Formula & Symmetry & Method & Remark & Magnetic moment per atom [μ_B/atom] & measured \\
\hline
Hg$_{3}$ZnTe$_{4}$ & I$\bar{4}$2m, #121 & HSEsol & - & 0.00 & - \\
GaHf3N2 & P63/mmc & r²SCAN & - & 0.00 & - \\
CuNb$_{3}$O$_{8}$ & P2$_{1}$/c, #14 & r²SCAN & - & 0.00 & - \\
weberite-type Ag$_{2}$Te$_{2}$O$_{7}$ & - & r²SCAN & - & 0.00 & - \\
RbHoTe$_{2}$ & R$\bar{3}$m, #166 & r²SCAN+rVV10 & 4f moments left out & 0.00 & - \\
MnAl$_{3}$ & Cmcm, #63 & r²SCAN & - & 0.00 & - \\
Ir$_{7}$MoN$_{16}$ & P1, #1 & r²SCAN & the magnetic order is undecided & 0.04 & - \\
La$_{16}$YNi$_{7}$Ir$_{8}$O$_{48}$ & P$\bar{1}$, #2 & r²SCAN+U & the magnetic order is undecided & 0.01 & - \\
LaMgAg & P$\bar{6}$2m, #189 & r²SCAN & - & 0.00 & - \\
Tl2Cu2GeTe4 & Fmm2 & r²SCAN & - & 0.00 & - \\
CaScPd$_{2}$ & Fm$\bar{3}$m, #225 & r²SCAN & - & 0.00 & - \\
Ba$_{15}$CuHf$_{16}$O$_{48}$ & I4mm, #107 & r²SCAN0 & the magnetic order is undecided & 0.01 & - \\
CrWO$_{4}$ & Cmmm, #65 & r²SCAN & - & 0.00 & - \\
SnTaNbO6 & Cm & r²SCAN & - & 0.00 & - \\
InSnO$_{2}$ & R$\bar{3}$m, #166 & r²SCAN & - & 0.00 & - \\
Y$_{5}$Rh$_{2}$Te$_{2}$ & Cmce, #64 & r²SCAN & the magnetic order is undecided & 0.11 & - \\
Sc$_{16}$MgAl$_{47}$ & I4/mmm, #139 & r²SCAN & - & 0.00 & - \\
åkermanite-type Ba$_{2}$CoGe$_{2}$O$_{7}$ & - & HSE06 & - & 0.00 & saturation moment per atom 0.2583 μB (in a saturating field, along c, 0.5 K, pulsed-field magnetization) \\
PrAgSn & P6$_{3}$mc, #186 & r²SCAN & 4f moments left out & 0.00 & - \\
Ni2SnSe3 & P-3m1 & r²SCAN+rVV10 & the magnetic order is undecided & 0.00 & - \\
Cu$_{2}$InAlTe$_{4}$ & I$\bar{4}$, #82 & r²SCAN & - & 0.00 & - \\
Sr$_{5}$Ti$_{2}$N$_{6}$ & C2/c, #15 & r²SCAN & - & 0.00 & - \\
AgIn5Se8 & P-42m & r²SCAN+rVV10 & - & 0.00 & - \\
NiRh$_{3}$ & P6$_{3}$/mmc, #194 & OFR2 & - & 0.65 & - \\